Simulation summary

According to DFT-r2SCAN, L12 Rh3Ta has a lattice parameter along the a axis of 3.864 Å, a D_calc of 14.10 g cm⁻³, an average nearest-neighbor distance of 2.732 Å, a shortest Rh nearest-neighbour distance of 2.732 Å and a maximum first-shell bond length around rhodium of 2.732 Å. Measurements on it find a = 3.86 Å (L1_2). At the DFT-PBEsol level, NbTaSc2Se8 (space group C2, monoclinic) shows a frequency of the lowest Γ-point optical mode (negative values denote imaginary frequencies) of 44.86 cm^-1. At the DFT-HSE06 level, PdK2Te2 (space group Immm, orthorhombic) shows a computed band gap of 0.9 eV. According to DFT-PBEsol, Al3CuRu2 (space group Cmmm, orthorhombic) (at the lattice parameters of Ru2AuAl3) has a DOS near E_F (about ±0.2 eV) of 0.340 states/eV per atom. According to DFT-r2SCAN, Ba3BrCl5 (space group Amm2, orthorhombic) has a maximum phonon frequency at Γ (simulation cell) of 208.0 cm^-1 and a ΔH_mix relative to BaBr2 (P-62m) and BaCl2 (P-62m) of 18.37 meV atom⁻¹. According to PET-OMat-S (machine-learned potential), ZrCa6S8 (space group Fm-3m, cubic) has a mean atomic volume of 24 Å^3/atom. According to DFT-HSE06, PtLi2K2O4 (space group C2/m, monoclinic) (+1% axial strain in the [001] direction) has a maximum first-shell bond length around oxygen of 2.067 Å and a strain averaged over the two transverse directions of -0.249 %. According to DFT-r2SCAN, MAX-phase GaNb2C ((0001) biaxial strain, ε = -1.5%) has a mean atomic volume of 14 Å^3/atom. According to r2SCAN+rVV10, Zn3LaSi (space group I4mm, tetragonal) has a formation energy of -0.5 eV atom⁻¹. At the MACE-MPA-0+D3(BJ) (machine-learned potential) level, Ga2Al3As3Sb2 (space group Imm2) (-1.5% biaxial strain in the (001) plane) shows a total energy per atom referenced to zero strain of 2.539 meV atom⁻¹ and a half-trace of the in-plane stress tensor (compression negative) of -1.113 GPa. According to DFT-PBEsol, HfNa2SO6 (space group R-3, rhombohedral) (remark: without LO-TO splitting) has a highest phonon wavenumber at q = 0 (without LO–TO splitting) of 906 cm^-1. According to HISS, AgTiF6 (space group P-1, triclinic) ((001) biaxial strain, ε = +1%) has a mean atomic volume of 16 Å^3/atom. When unstrained AgTiF6 (P-1) is measured, the volume is 14.10 Å³/atom (diffraction). According to PBEsol+DMFT, Zn2Ni3Mo (space group P4/mmm, tetragonal) has a computed band gap of 0.0 eV. According to SevenNet-l3i5 (machine-learned potential), RbBrF2 (space group R-3m, rhombohedral) ((0001) biaxial strain, ε = -0.75%) (remark: doubtful: it relaxed to a cell whose proportions differ from the given one's by over 8%) has a total energy per atom referenced to zero strain of 0.159 meV atom⁻¹ and a half-trace of the in-plane stress tensor (compression negative) of -0.123 GPa. At the SevenNet-l3i5 (machine-learned potential) level, Rb3BrI2 (space group P-3m1, trigonal) shows a bulk modulus of 10 GPa. At the MACE-MPA-0 (machine-learned potential) level, Ga2Sc3N5 (space group R3m) shows a mean atomic volume of 14 Å^3/atom.